{"compound": "C28H14O6", "space_group": "P21/c", "system": "at 4 GPa", "method": "PET-OMAD-S+D3(BJ) (machine-learned potential)", "V/N [Å^3/atom]": 8, "observed": "C28H14O6 (P21/c) at ambient pressure: volume 10.24 Å³/atom (diffraction)"}
{"compound": "Ag3SeH", "space_group": "Pm-3m", "method": "PBEsol", "incompressibility [GPa]": 100}
{"compound": "Co3GaAl2", "space_group": "I4/mmm", "system": "I4/mmm order with 67% unlike pairs", "method": "N12", "R at 589 nm [%]": 49.87, "index of refraction at 589 nm": 2.705, "optical extinction coefficient at a wavelength of 589 nm": 2.803, "index of refraction at 193 nm": 2.586, "optical extinction coefficient at a wavelength of 193 nm": 2.507}
{"compound": "Co4Pd", "space_group": "I4/mmm", "system": "+0.75% equibiaxial strain in (100)", "method": "PET-OMat-S (machine-learned potential)", "V/N [Å^3/atom]": 12}
{"compound": "YbNiIn2", "space_group": "Cmcm", "system": "ε = -3% along [010], all other strain components zero", "method": "r2SCAN", "average nearest-neighbor distance ⟨dNN⟩ [Å]": 2.684, "minimum distance from In to its nearest neighbors [Å]": 2.640, "largest In–ligand distance in the first coordination shell [Å]": 3.348}
{"compound": "Mn2Ir3Ge", "space_group": "P-3m1", "system": "pressure: 6 GPa", "method": "rVV10", "near-Fermi-level density of states (DOS, window half-width ≈ 0.2 eV) [states/eV per atom]": 0.392, "degree of spin polarisation around EF [%]": 59.51, "maximum site-projected spin moment [μ_B]": 3.515}
{"compound": "FeMn2Ni", "space_group": "P2/m", "method": "PBEsol", "remark": "doubtful", "mean distance d_avg of the 12 nearest atoms from the Mn site [Å]": 2.467}
{"compound": "Ba4Sn", "space_group": "I4/m", "method": "r2SCAN", "V/N [Å^3/atom]": 55}
{"compound": "Li3NpSe4", "space_group": "Fmmm", "method": "N12", "near-Fermi-level density of states (DOS, window half-width ≈ 0.4 eV) [states/eV per atom]": 0.561, "degree of spin polarisation around EF [%]": 95.05, "maximum site-projected spin moment [μ_B]": 2.692}
{"compound": "Nb6CuP2", "space_group": "P-62m", "method": "r2SCAN", "near-Fermi-level density of states (DOS, window half-width ≈ 0.2 eV) [states/eV per atom]": 0.779, "elastic constant C11 [GPa]": 147.0, "elastic constant C12 [GPa]": 323.3, "elastic constant C13 [GPa]": 143.8, "elastic constant C33 [GPa]": 291.6, "elastic constant C44 [GPa]": 91.25}
{"compound": "La2Ni4Sb2CN", "space_group": "C2/m", "system": "+0.75% uniaxial deformation along [010]", "method": "PET-OMAD-S (machine-learned potential)", "V/N [Å^3/atom]": 16}
{"compound": "Ta5CoRu5Pt", "space_group": "Imm2", "system": "shear strain of +6.75% between the [010] and [001] directions", "method": "PBEsol+DMFT", "theoretical bandgap [eV]": 0.0}